MoAl4 (101) surface (No. 87), 12.4 Å film by PET-OMat-S (machine-learned potential) => surface energy per unit area 1.55 J/m^2
Ag3TeS3 (001) surface (No. 11), 8.1 Å film by rev-vdW-DF2 (remark: doubtful: it includes the strain energy of another functional's geometry) => surface energy per unit area 0.46 J/m^2
MgIn2GeO6 (No. 146), neutral missing O atom (site 1 of 2), 40-atom cell by evGW@r²SCAN => computed largest E_g near the Fermi energy 3.455 eV, computed HOMO-LUMO gap 3.455 eV
Pd2AuSn4 (C2/m) by PET-OMat-S (machine-learned potential) => Voigt–Reuss–Hill shear modulus 16.37 GPa, E_Hill 45.70 GPa, ν (Hill average) 0.396, longitudinal wave speed c_L in a polycrystal 3.207 km/s, v_t (polycrystal) 1.333 km/s, Debye temperature derived from elastic moduli 158.4 K
Ba2In2O5 (barium indium oxide) (No. 12) by HSE06 => computed direct gap E_g,dir 3.342 eV; vs observed: Ba2In2O5 (Ima2): optical gap 2.94 eV (at an unstated temperature, by diffuse reflectance spectroscopy, on a polycrystal)
Mo2CrRuN4 (11-20) surface (No. 156), 7.0 Å film by r²SCAN+rVV10 => computed E_g 0.00 eV
NpOS (No. 129) by PBEsol+SOC (remark: doubtful) => DOS near E_F (about ±0.4 eV) 1.494 states/eV per atom
Au2CuPbTe4 (No. 42) by r²SCAN+rVV10 => atomic volume 30.6 Å³ per atom